Simulation summary

hybrid DFT (HSE06) gives a neutral vacant Ca site (VCa) in tetragonal CaLa2SbN (P4/mmm) (30 atoms/cell) an electronic density of states near the Fermi level (within about 0.4 eV) of 0.450 states/eV per atom.
hybrid DFT (HSE06) predicts that the (110) surface of Pb2SeTe (I41/amd) (8.9 Å film) has a calculated direct gap Eg,dir of 1.552 eV. Experimentally, bulk PbSe0.5Te0.5 (alloy, Fm-3m) has a band gap of 0.3 eV (300 K, optical gap).
DFT (r2SCAN) predicts that the (100) CuAl2-type FeGe2 surface (8.7 Å slab) has a net spin moment of 0.67 μB per atom.
hybrid DFT (HSE06) gives vanadium incorporated on the Sn sublattice in orthorhombic Ag2FeSnSe4 (Pmn21) (1 of 4 replaced) a substitutional energy of -0.67 eV.
DFT (r2SCAN) gives a neutral Mg-on-Zn antisite defect (MgZn) in rhombohedral Mg5Zn (R32) (48 atoms/cell) an average outward breathing displacement of the defect's nearest neighbours of 0.059 angstrom and a largest atomic shift in the host crystal of 0.068 angstrom.
optB88-vdW predicts that cubic Ti3Ga2N (P4132) has an electronic density of states near the Fermi level (within about 0.4 eV) of 0.721 states/eV per atom.
DFT-PBEsol gives monoclinic Ti2Pt6Cu3Ag (Cm) an electronic density of states near the Fermi level (within about 0.4 eV) of 0.421 states/eV per atom, a Voigt–Reuss–Hill shear modulus of 88.79 GPa, a Young's modulus (Voigt–Reuss–Hill average) of 235.2 GPa, a highest zone-center phonon frequency of the computed cell of 245.2 cm^-1, a mixing energy relative to TiPt3Ag2 and TiPt3Cu2 in the Cmmm structure of 14.94 meV/atom and a Poisson's ratio νH in the Hill approximation of 0.325.
PET-MAD-S 1.6 (machine-learned potential) predicts that a neutral Zr vacancy (site 1 of 2) in Hf3Zr4N7 (R3) (28-atom cell, from the pure elements) has a formation energy of 2.09 eV.
PBEsol+D3 gives monoclinic AlInGa4Te3S3 (Cm) a me* of 0.30 m_e.
DFT-PBEsol gives a neutral vacant Cl site (VCl) in a sheet of CaO4Cl2 (28 atoms/cell) a total spin moment ms of the cell of 1 μB and a largest single-site spin moment (m_max) of 0.323 μB.
hybrid DFT (HSE06) predicts that the (010) surface of WRhPt (Imm2) (9.7 Å film) has an electronic density of states near the Fermi level (within about 0.2 eV) of 0.664 states/eV per atom.
TM gives Zr3PdNi3As4 (Pm) an electronic density of states near the Fermi level (within about 0.4 eV) of 0.385 states/eV per atom.
DFT-PBEsol gives Cu2Al2Se2TeS (P1) (remark: doubtful) a static k value of 10.5.
DFT-PBEsol gives the (110) monoclinic Cs2SrZn2S4 surface (C2/m) (11.8 Å slab) a mean nearest-neighbor separation of 2.566 angstrom, a z_max − z_min of the slab's atomic positions of 11.40 angstrom and a min. internuclear distance of 2.164 angstrom.
rev-vdW-DF2 predicts that a neutral As-on-B antisite defect (AsB) (site 1 of 5) in monoclinic Ga3B5N4As4 (Cm) (32 atoms/cell) has an electronic density of states near the Fermi level (within about 0.4 eV) of 0.092 states/eV per atom.
hybrid DFT (HSE06) gives the (010) surface of Ba5Bi2O2 (C2/m) (5.5 Å film) an E_vac − E_CBM of 1.85 eV.
hybrid DFT (HSE06) gives tetragonal Cu2GaAsSe4 (I-42m) a calculated direct gap Eg,dir of 1.099 eV and a harmonic average of the effective mass of holes over crystal directions of 0.475 m_e.
DFT (r2SCAN) gives Ta2PtAl3 (P63/mmc) a unit cell dimension a of 5.163 angstrom, a unit cell dimension c of 8.001 angstrom, a crystallographic density Dx of 11.47 g/cm3, a mean nearest-neighbor separation of 2.627 angstrom and a min. internuclear distance of 2.514 angstrom.
optPBE-vdW predicts that the (001) orthorhombic La3Y2Au3 surface (Immm) (10.9 Å slab) (remark: doubtful: it includes the strain energy of another functional's geometry) has a surface energy γ of 1.35 J/m2.
MS0 predicts that Bi incorporated on the Ti sublattice (BiTi) in cubic Ti3AuH3 (Pm-3n) (1 of 12 replaced) has an electronic density of states near the Fermi level (within about 0.4 eV) of 0.507 states/eV per atom.
hybrid DFT (HSE06) gives the (100) tetragonal ordered MgS0.2Te0.8 surface (I-4m2) (6.7 Å slab) (remark: doubtful: the cells may differ in a second way, such as a distortion that only some of them made, so their differences needn't come from the stated change) an ionisation energy of 6.01 eV.
DFT (LDA) gives S incorporated on the O sublattice (SO) in monoclinic Rb2OsO2F4 (C2/m) (1 of 8 replaced) (remark: doubtful) a calculated largest gap near EF of 1.275 eV.
DFT (LDA) gives a neutral Ge vacancy in Ge3Si (R-3) (64-atom cell, Si-rich) (remark: doubtful: it includes the strain energy of another functional's geometry) a formation energy of 1.62 eV.
r²SCAN+D3(BJ) predicts that Zr2Sn3S3Se7 (P1) has a unit cell dimension a of 3.758 angstrom, a lattice parameter b of 8.883 angstrom and a unit cell dimension c of 11.94 angstrom.